First-principles data

r2SCAN+U+rVV10 gives triclinic Ti6CBr12 [P-1] a Bader partial charge averaged over Ti sites of 1.64 e, a Bader partial charge averaged over C sites of -2.19 e and a Bader partial charge averaged over Br sites of -0.64 e.

r²SCAN gives hexagonal Nb2ZrB6 [P6/mmm] a rigidity modulus of 219 GPa, a Young's modulus E of 520 GPa, a lateral contraction ratio ν of 0.19, a volumetric mass density of 6.60 g/cm3, a bulk modulus (K) of 276 GPa and an A^U of 0.26.

r²SCAN gives tetragonal Ag2RuSc3 [P4/mmm] an absorption cross section per unit volume of a small sphere in water from 400 to 700 nm of 21 μm²/μm³ and an absorption cross section per unit volume of a small sphere in water from 700 to 1350 nm of 7.9 μm²/μm³.

r2SCAN+rVV10 predicts that tetragonal Sc5Te4 [I4/m] has a formation energy per atom of -1.16 eV per atom.

HSE predicts that Ca3Mn2O6 [I4/mmm] has a largest absolute integrated magnetization in any Mn atomic sphere of 3.08 Bohr magnetons and a largest absolute integrated magnetization in any O atomic sphere of 0.13 Bohr magnetons.

r²SCAN predicts that monoclinic VYOSe2 [C2/m] has a magnetization M of 0.40 μB per atom.

Experimentally, SnS2 (2H polytype, hexagonal layered, P-3m1) has a band gap of 2.48 eV (single crystal, 0 K, FTIR optical absorption). Experimentally, SnS2 (CdI2 type, P-3m1) has a smallest direct gap of 2.88 eV (single crystal, forbidden direct transitions, optical absorption). HSE gives rhombohedral SnS2 [R-3m] a calculated minimum vertical gap between the valence and conduction bands of 2.48 eV, a calculated electronic band gap Eg with SOC included of 2.17 eV and a calculated smallest direct gap including spin–orbit coupling (SOC) of 2.48 eV.

r²SCAN gives orthorhombic MoV5 [Cmmm] a C11 of 227 GPa, a C12 of 162 GPa, a C13 of 118 GPa, a C22 of 240 GPa, a C23 of 109 GPa and a C33 of 276 GPa.

r²SCAN predicts that tetragonal NiCo5Mg2B2 [P4/mbm] has a product of resistivity and electron mean free path along the least favourable axis of 43.8 ×10⁻¹⁶ Ω m² and a transport spin polarization of 53 %.

r2SCAN+rVV10 gives monoclinic MgAgTlCl4 [P2_1/m] a modulus of the magnesium nuclear quadrupole coupling e²Qq/h of 4.22 MHz and a max. NQR freq. (Mg) of 1.21 MHz.

r2SCAN+U+rVV10 gives TlHoCoCl6 [P312] a Co spin moment magnitude (with SOC, without 4f moments) of 2.70 Bohr magnetons.

r2SCAN+rVV10 gives tetragonal ordered CdGe0.5Si0.5As2 [I-4] an electric field gradient Vzz at As of -14.9 ×10²¹ V/m², a quadrupole asymmetry parameter for arsenic of 0.86, a modulus of the arsenic nuclear quadrupole coupling e²Qq/h of 112 MHz and a max. NQR freq. (As) of 62.5 MHz.

r²SCAN predicts that triclinic NaH2As3O9 [P-1] has a Pugh's ratio B/G of 1.57, a vl of 4.57 km s⁻¹, a transverse wave speed cT of 2.69 km s⁻¹, a mean sound velocity vm of 2.98 km s⁻¹, a ΘD of 391 K and a theoretical minimum κL of 1.1 W/m-K.

r²SCAN gives the 193Ir Mössbauer spectrum of CeIr2B2C [I4/mmm] an Ir isomer shift δ (vs. Ir metal) of 0.61 mm/s.

r2SCAN+rVV10 gives monoclinic GaTlBr4 [P2_1/c] a hole eff. mass (3° from bc-plane normal) of 3.1 m0, a hole mass 3° off the c-axis of 4.4 m0 and a hole effective mass along the b axis of 4.5 m0.

r²SCAN predicts that tetragonal Pt2La3B2N3 [I4/mmm] has a reflectance trough wavelength of 560 nm and a reflectance at the dip minimum of 26 %.

r²SCAN gives GaMo2C MAX phase [P6_3/mmc] a Mo 4d contribution to N(EF) in states per eV per Mo atom of 0.86, a Ga 4s contribution to N(EF) in states per eV per Ga atom of 0.086, a Ga 4p contribution to N(EF) in states per eV per Ga atom of 0.18 and a C 2p contribution to N(EF) in states per eV per C atom of 0.12.

r2SCAN+U predicts that monoclinic FeLi2O3 [C2] has a calculated minimum vertical gap between the valence and conduction bands of 1.17 eV.

r2SCAN+rVV10 shifted to the HSE06 gap gives orthorhombic USI3 [Imma] a calculated onset–gap separation (E_onset − E_gap) of 0.26 eV, a photon energy hν at the 10 per micron onset of direct absorption of 2.30 eV, a direct absorption coefficient at 589 nm of 3.9 per μm and an ideal PCE at 0.5 μm absorber thickness (direct transitions only) of 22.9 %.

r²SCAN predicts that MgNiRuSi [F-43m] has a Bader partial charge averaged over Mg sites of 1.60 e, a Bader partial charge averaged over Ni sites of -0.52 e, a Bader partial charge averaged over Ru sites of -1.27 e and a Bader partial charge averaged over Si sites of 0.19 e.

Measurements on Ir2CeSi (I41/amd) find a volume of 18.33 Å³/atom (293 K, diffraction). r²SCAN gives tetragonal Ir2CeSi [I4_1/amd] a volume per atom of 18.4 A^3/atom.

r²SCAN gives orthorhombic Zn4Pd4Sr3 [Immm] an absorption cross section per unit volume of a small sphere in water from 400 to 700 nm of 29 μm²/μm³ and an absorption cross section per unit volume of a small sphere in water from 700 to 1350 nm of 6.4 μm²/μm³.

r²SCAN predicts that Ta5W5Mo2 [C2/m] has an interband ε2 averaged over 800–2500 nm of 42.

r²SCAN gives trigonal Ga2Zn2ZrSc [P-3m1] a C11 of 225 GPa, a C12 of 56.4 GPa, a C13 of 60.7 GPa, a C33 of 153 GPa, a C44 of 90.5 GPa and a C14 of -0.1 GPa.